Simulation summary

compound & symmetry & case & lab value & functional & remark & result \\
\hline
AlPO4 & P21 & +3% biaxial strain in the (010) plane, other dimensions held & - & HSE06@PBE & - & calculated smallest direct gap 7.153 eV \\
Zr$_{2}$TiPtSi$_{4}$ & Pm & -3% biaxial strain in the (001) plane, other dimensions held & - & LAK & doubtful: the average over energy may be far from the value at the Fermi level itself, and can even change the other way & average DOS within approximately ±0.2 eV of the Fermi level 0.377 states/eV per atom \\
wurtzite zinc(II) sulfide & - & - & shear modulus = 33.3 GPa (single crystal), Young's modulus = 87.3 GPa (single crystal), C11 = 122 GPa (single crystal, ultrasonic), C12 = 59 GPa (single crystal, ultrasonic), C13 = 46 GPa (single crystal, ultrasonic) & DFT (LDA) & - & modulus of rigidity (Hill average) 36.65 GPa; E$_{VRH}$ 96.35 GPa; c$_{11}$ 137.7 GPa; c$_{12}$ 65.79 GPa; c$_{13}$ 51.87 GPa \\
CdI2-type hafnium disulphide & - & -0.5% biaxial strain in the (0001) plane & - & DFT (LDA) & - & volume 20.6 Å3/atom \\